Simulation summary

Fe2Co3Pd3 (11-20) (space group P3m1) (4.0 Å film) was studied in SevenNet-0 (machine-learned potential), where its surface formation energy equals 1.69 J/m^2.
Within vdW-DF3-opt1, AuCuSi (space group F-43m) is found to have a formation energy of 0.04 eV/atom.
Ca2Cu2AsSb (space group P-6m2) was studied in MACE-MPA-0 (machine-learned potential) (remark: without LO-TO splitting), where its maximum zone-center phonon frequency (no LO-TO splitting) equals 219 1/cm.
Within DFT (r2SCAN), the (100) face of copper(II) tantalate (CuTa2O6) (space group Imm2) (5.7 Å film) is found to have a magnetization M of 0.11 Bohr magnetons per atom.
Neutral Ge on the Si site (GeSi) in SnGe2Si3N8 (space group R-3m) (28-atom cell) was studied in SCAN0, where its calculated maximum gap around the Fermi energy equals 4.334 eV and its calculated energy gap between occupied and unoccupied states equals 4.334 eV.
Experiment gives undoped TaIrGe (cubic half-Heusler (LiAlSi-type), F-43m) a band gap of 1.64 eV (ceramic, 300 K, UV-vis diffuse reflectance). A Co atom occupying an Ir lattice site (CoIr) in half-Heusler TaIrGe (1 in 8) was studied in DD-PBE0, where its calculated maximum gap around the Fermi energy equals 1.277 eV and its calculated energy gap between occupied and unoccupied states equals 1.277 eV.
In the lab, MgTa2O6 (P42/mnm) shows a band gap of 4.28 eV (absorption edge in optical transmission). Within AK13, trirutile magnesium ditantalate is found to have a calculated maximum gap around the Fermi energy of 3.478 eV and a calculated energy gap between occupied and unoccupied states of 3.478 eV.
A freestanding sheet of Li2PdBr6 (space group P-31m) (4 layers) was studied in DFT (LDA), where its cleavage energy equals 0.10 J/m^2.
Within TM, a Pt atom occupying a Ru lattice site (PtRu) in WC-type ruthenium monoboride (1 in 18) (remark: doubtful: it includes the strain energy of another functional's geometry) is found to have a substitutional energy of 0.87 eV.
Within HSEsol, a Si atom occupying a Ga lattice site (SiGa) in a sheet of Mn2Ga2Se5 (25% Si) (remark: not the ground state; doubtful: this k-mesh is coarse for a metal) is found to have a work function φ of 3.74 eV.
A Nb atom occupying a Mg lattice site (Nb_Mg) in MgVO3 (space group Cmcm) (1 in 6) was studied in hybrid DFT (HSE06), where its calculated energy gap between occupied and unoccupied states equals 0.333 eV, its M_tot per cell equals 9 μB and its highest spin moment of any atom equals 1.525 μB.
Within DFT (PBEsol), HfCrFeAl (110) (space group F-43m) (4.3 Å film) is found to have a highest spin moment of any atom of 2.513 μB.
A neutral Co vacancy in CoPtZn2 (space group P4/mmm) (32-atom cell, from the pure elements) was studied in MACE-MPA-0 (machine-learned potential), where its defect formation enthalpy ΔH_f equals 0.20 eV.
Within DFT (r2SCAN), MgYNiCu (space group F-43m) is found to have an a-axis lattice constant of 6.528 angstrom.
A Mo atom occupying a Ti lattice site (MoTi) (site 2 of 2) in Ti3C2N (space group C2/m) (1 in 15) was studied in HISS+SOC, where its density of states N(E) averaged over approximately E_F ± 0.4 eV equals 0.204 states/eV per atom.
Within PET-OMAD-S (machine-learned potential), WRuCu2Al6 (space group Amm2) is found to have a formation energy of -0.21 eV/atom.
Within r2SCAN+rVV10, the (001) face of germanium(IV) oxide (GeO2) (space group C2/m) (6.0 Å film) is found to have a conduction band minimum below the vacuum level of 5.24 eV.
Within DFT (r2SCAN), Y8InGa3O2 (space group Pm) is found to have a mean separation ⟨d⟩ between indium and its 8 closest neighbors of 3.194 angstrom and a mean separation ⟨d⟩ between gallium and its 8 closest neighbors of 3.170 angstrom.
ZrPd2O6 (space group P-31m) was studied in SevenNet-l3i5 (machine-learned potential), where its modulus of rigidity (Hill average) equals 74.77 GPa, its Hill Young's modulus E_H equals 198.0 GPa, its second-order elastic constant C11 equals 309.4 GPa, its second-order elastic constant C12 equals 169.9 GPa, its second-order elastic constant C13 equals 142.7 GPa and its second-order elastic constant C33 equals 209.6 GPa.
A neutral Sb vacancy (VSb) in In4GaP3Sb2 (space group I-4m2) (30-atom cell) was studied in r2SCAN+D3(BJ), where its calculated maximum gap around the Fermi energy equals 0.572 eV and its calculated energy gap between occupied and unoccupied states equals 0.000 eV.
Within DFT (LDA), a neutral Ba interstitial (Ba_i) in BaIrAlO6 (space group P312) (54-atom cell) (remark: doubtful: a missing or small moment may come from starting with too little spin, or none) is found to have a M_tot per cell of 0.000 μB and a highest spin moment of any atom of 0.000 μB.
Within hybrid DFT (HSE06), the (100) surface of Li3NbO4 (space group I4/mmm) (10.2 Å film) is found to have a calculated E_g^dir of 3.041 eV.
Within DFT (r2SCAN), a Cl atom occupying a N lattice site (ClN) in MAX-phase Ti2AlN (1 in 8) is found to have an a-axis lattice constant of 3.009 angstrom, a unit cell dimension c of 13.71 angstrom, a doped-site bond distance d_avg, averaged over the 6 nearest neighbours of 2.275 angstrom and an atomic volume change ΔΩ/Ω_0 of 2.854 %.
AlB2-type titanium diboride (space group P6/mmm) was studied in HSE12s, where its density of states N(E) averaged over approximately E_F ± 0.2 eV equals 0.117 states/eV per atom.